Simulation summary

With r2SCAN, we obtain for tungsten boride (W2B3) (space group Imm2) a bulk resistivity at room temperature of 14 micro-ohm cm.
Calculations on tantalum tungsten nitride (TaWN2) (space group Cmc21) with r2SCAN yield a bulk resistivity at room temperature of 33 micro-ohm cm.
With PBEsol, we obtain for ZnSc2In (space group Cmcm) (remark: doubtful: the cells may differ in a second way, such as a distortion that only some of them made, so their differences needn't come from the stated change) a bulk resistivity at room temperature of 30 micro-ohm cm.
Calculations on AlB2-type ZrB2 (space group P6/mmm) (under +4.5% shear between [0001] and [1-100]) with r2SCAN yield a bulk resistivity at room temperature of 5 micro-ohm cm. Measurements on unstrained ZrB2 (AlB2-type hexagonal, P6/mmm) find a resistivity of 10 μΩ cm (ceramic, 300 K, four-probe ac resistivity).
With PBEsol, we obtain for HfTa2NbC4 (space group Pmmm) (on the lattice of VTa2NbC4) a bulk resistivity at room temperature of 15 micro-ohm cm.
With PBEsol, we obtain for intermetallic Ru2Pt (space group P-62m) (in the Ru2Ni lattice) a bulk resistivity at room temperature of 14 micro-ohm cm.
With r2SCAN, we obtain for titanium rhodium copper silicide (TiRhCuSi2) (space group I-4m2) a bulk resistivity at room temperature of 42 micro-ohm cm.
With PBEsol, we obtain for Hf3TaC2N2 (space group P4/mmm) a bulk resistivity at room temperature of 19 micro-ohm cm.
Calculations on lanthanum ruthenium rhodium boride (LaRu2RhB2) (space group Cmmm) (in the YRu2RhB2 lattice) with PBEsol yield a bulk resistivity at room temperature of 25 micro-ohm cm.
Calculations on Y2SiTe (space group I41/amd) with PBEsol (remark: doubtful) yield a bulk resistivity at room temperature of 35 micro-ohm cm.
With PBEsol, we obtain for TiTa3Nb4 (space group P4/mmm) a bulk resistivity at room temperature of 30 micro-ohm cm.
Calculations on intermetallic TaW2MoCo2 (space group Fmm2) with r2SCAN yield a bulk resistivity at room temperature of 69 micro-ohm cm.
Calculations on W2V4C5Si (space group P3m1) with r2SCAN yield a bulk resistivity at room temperature of 143 micro-ohm cm.
Calculations on zirconium titanium tungsten silicide (ZrTiWSi6) (space group P2) with r2SCAN yield a bulk resistivity at room temperature of 19 micro-ohm cm.
With PBEsol, we obtain for intermetallic Ti2NbAu (space group Fm-3m) a bulk resistivity at room temperature of 19 micro-ohm cm.
With PBEsol, we obtain for intermetallic YAgSn (space group P-6m2) (remark: doubtful) a bulk resistivity at room temperature of 41 micro-ohm cm.
With r2SCAN, we obtain for intermetallic Cu3Al (space group P4/mmm) a bulk resistivity at room temperature of 4 micro-ohm cm.
With r2SCAN, we obtain for intermetallic BaIrNiAu (space group R3m) a bulk resistivity at room temperature of 21 micro-ohm cm.
With PBEsol, we obtain for intermetallic SrMgAu5 (space group I-4m2) a bulk resistivity at room temperature of 18 micro-ohm cm.
Calculations on intermetallic Zn3Al (space group I4/mmm) with PBEsol yield a bulk resistivity at room temperature of 4 micro-ohm cm.
Calculations on intermetallic HfTa2W3 (space group P-3m1) with PBEsol yield a bulk resistivity at room temperature of 16 micro-ohm cm.
With r2SCAN, we obtain for intermetallic IrRh2 (space group I4/mmm) a bulk resistivity at room temperature of 6 micro-ohm cm.
With r2SCAN, we obtain for intermetallic Zr3Rh2In3 (space group P-62m) a bulk resistivity at room temperature of 28 micro-ohm cm.
Calculations on intermetallic Pd2CuIn (space group I4/mmm) with PBEsol yield a bulk resistivity at room temperature of 3 micro-ohm cm.
Calculations on Ga4N3As (space group P3m1) (biaxially strained by -1.5% in the (10-10) plane) with PBEsol yield a bulk resistivity at room temperature of 43 micro-ohm cm.
With PBEsol, we obtain for barium tantalum phosphide (BaTa2P2) (space group I4/mmm) a bulk resistivity at room temperature of 20 micro-ohm cm.
With PBEsol, we obtain for intermetallic TiNbPt6 (space group P4/mmm) a bulk resistivity at room temperature of 46 micro-ohm cm.
Calculations on ordered Mg0.5Zn1.5Cu (space group P6/mmm) with PBEsol yield a bulk resistivity at room temperature of 9 micro-ohm cm.
With PBEsol, we obtain for titanium indium nitride (Ti2In2N) (space group R-3m) a bulk resistivity at room temperature of 29 micro-ohm cm.
With r2SCAN, we obtain for intermetallic Ir4Ga3Zn (space group P4/mmm) a bulk resistivity at room temperature of 5 micro-ohm cm.
With r2SCAN, we obtain for gold nickel silicide (AuNi2Si) (space group I4/mcm) a bulk resistivity at room temperature of 19 micro-ohm cm.
With r2SCAN, we obtain for ordered Zr0.2Ti0.8C (space group I4/m) a bulk resistivity at room temperature of 17 micro-ohm cm.